Computed values

According to PBE0@PBE, rh-In$_2$O$_3$ ((0001) in-plane biaxial strain of +2%) has a calculated min. direct gap of 2.964 eV. Experiment gives In2O3 (Ia-3) an optical gap of 3.75 eV (undoped). According to r²SCAN0, a 2D sheet of MnBr$_2$ (+1% in-plane biaxial strain) has an E$_{vac}$ − E$_{CBM}$ of 2.38 eV. According to DFT (PBE), Al$_3$In$_2$NAs$_4$ (Cm) has a cell volume per atom of 22.7 Å³/atom. At the DFT (PBE) level, VSeO$_5$ (Pnma) shows a calculated density of 3.437 g/cm3, an average distance from each atom to its closest neighbor of 1.686 angstrom, an a-axis lattice constant of 11.39 angstrom, a b lattice parameter of 5.362 angstrom, a unit-cell edge length c of 6.641 angstrom and an average nearest-neighbor distance at the 6-coordinate V site of 1.941 angstrom. At the DFT (PBE) level, Ti$_2$N$_2$O (Cmc2$_1$) (remark: doubtful) shows a directional harmonic mean hole mass ⟨1/m$_h$*⟩⁻¹ of 1.834 mₑ. According to SevenNet-l3i5+D3(BJ) (machine-learned potential), Al2CO (R3m) has a cell volume per atom of 11.5 Å³/atom. At the GW (G0W0@PBEsol) level, w-BN (uniaxially strained by +2.4% along [1-100], zero transverse strain) shows a calculated band-gap energy of 6.74 eV. In the lab, unstrained BN (phase not stated) shows a band gap of 6.4 eV (300 K, indirect). At the DFT (PBE) level, Cd$_2$Sn$_2$Se$_3$Te (Pmmm) shows an electronic DOS in a window of about ±0.2 eV centered on the Fermi energy of 0.186 states/eV per atom. At the SevenNet-l3i5 (machine-learned potential) level, NbNi$_3$Li$_2$O$_8$ (P6$_3$mc) ((0001) in-plane biaxial strain of -4.5%) shows a cell volume per atom of 9.8 Å³/atom. At the DFT (PBE) level, Mo$_3$ReO$_{12}$ (Pm) shows a calculated band-gap energy of 0.00 eV. At the GFN1-xTB (tight binding) level, β-Sn (at p = 2 GPa) shows a cell volume per atom of 21.9 Å³/atom. In the lab, Sn (I41/amd) at ambient pressure shows a volume of 27.05 Å³/atom (diffraction). At the SevenNet-0 (machine-learned potential) level, cubic TiSrO$_3$ (Pm-3m) shows a relative energy vs. the P63/mmc polymorph of -37.56 meV atom⁻¹. At the PBE+U level, SrYV2O6 (Pmn21) shows a largest atomic spin magnetic moment of 1.470 μ_B. According to r²SCAN+rVV10, Sb4SeTe5 (Cm) (at 2 GPa) has a calculated band-gap energy of 0.30 eV. According to DFT (PBEsol), ordered PtSi$_{0.25}$Ge$_{0.75}$ (Pm) ((100) in-plane biaxial strain of +1%) has an electronic DOS in a window of about ±0.2 eV centered on the Fermi energy of 0.258 states/eV per atom, an energy relative to the unstrained structure of 2.168 meV atom⁻¹ and an average in-plane stress (tensile positive) of 2.119 GPa. According to revPBE, SnPb$_3$S$_2$Se$_2$ (Pmmm) (-1% uniaxial strain parallel to [100]) (remark: doubtful: the gap is so narrow that the bands may be crossed or inverted) has a calculated min. direct gap of 0.095 eV. According to DFT (r2SCAN), TiWO5 (Pmn21) (+1.2% biaxial strain in the (001) plane) has an a-axis lattice constant of 3.837 angstrom, a b lattice parameter of 3.920 angstrom, a unit-cell edge length c of 12.46 angstrom, a calculated density of 5.524 g/cm3, an average distance from each atom to its closest neighbor of 1.807 angstrom and a minimum distance from O to its nearest neighbors of 1.695 angstrom. At the DFT (PBEsol) level, Ruddlesden–Popper Sn$_2$Ba$_3$O$_7$ shows a formation energy from the elements of -2.39 eV atom⁻¹. According to r²SCAN+D3(BJ), InTe (R3m) has a calculated band-gap energy of 0.54 eV. In the lab, InTe (I4/mcm) shows a band gap of 0.22 eV (polycrystal, optical absorption). According to DFT (PBEsol), InPdAu$_2$ (P4/mmm) ((001) in-plane biaxial strain of -2%) has an out-of-plane strain ε$_⊥$ for the (001) orientation of 3.631 %. According to PBE+U, CrSr$_2$TeO$_6$ (P-1) has a largest atomic spin magnetic moment of 3.630 μ_B. According to DFT (PBE), a sheet of GeBiInTe4 (-1% biaxial strain in its plane) has a CBM effective mass of 0.24 mₑ. According to hybrid DFT (HSE06), Ti$_2$LaKO$_6$ (Amm2) ((001) in-plane biaxial strain of +2%) has a calculated band-gap energy of 3.34 eV. According to DFT (PBEsol), ordered Zr$_{0.5}$Ti$_{0.5}$S$_2$ (P-4m2) (remark: doubtful: the gap is so narrow that the bands may be inverted) has a CBM effective mass of 0.10 mₑ. At the MACE-MPA-0 (machine-learned potential) level, Ir2AlSi2 (P-3m1) shows a Voigt–Reuss–Hill shear modulus of 72.60 GPa, a VRH Young's modulus of 195.0 GPa, an elastic stiffness constant C$_{11}$ of 304.2 GPa, an elastic stiffness constant C$_{12}$ of 144.0 GPa, an elastic stiffness constant C$_{13}$ of 171.4 GPa and an elastic stiffness constant C$_{33}$ of 283.2 GPa. According to DFT (LDA), ZnSiN$_2$ (P-6m2) (at p = 3 GPa) has an electronic DOS in a window of about ±0.2 eV centered on the Fermi energy of 0.350 states/eV per atom and an average band velocity magnitude at E$_F$ of 4.180 10⁵ m/s. According to WC+SOC, CsCl-type AlNi (lattice fixed to that of RuAl) (remark: doubtful) has an average band velocity magnitude at E$_F$ of 6.691 10⁵ m/s. According to DFT (r2SCAN), RuO2 (Fm-3m) has a formation energy from the elements of -1.08 eV atom⁻¹. As measured, RuO2 (P42/mnm) has a formation enthalpy of -305.1 kJ/mol (298 K, Kubaschewski thermochemical tables). According to SCAN, Cu$_3$TiO$_4$ (P2/m) (at p = 1.5 GPa) has a largest atomic spin magnetic moment of 0.648 μ_B. At the MACE-MPA-0 (machine-learned potential) level, ZnCd$_2$Pd (Pmm2) shows a bulk modulus B$_0$ of 72 GPa. According to DFT (LDA), A15 Zr3Sn (Pm-3n) has a formation energy from the elements of -0.43 eV atom⁻¹. According to HSE06@PBE, GeSnSi$_4$N$_8$ (P1) has a calculated min. direct gap of 4.436 eV.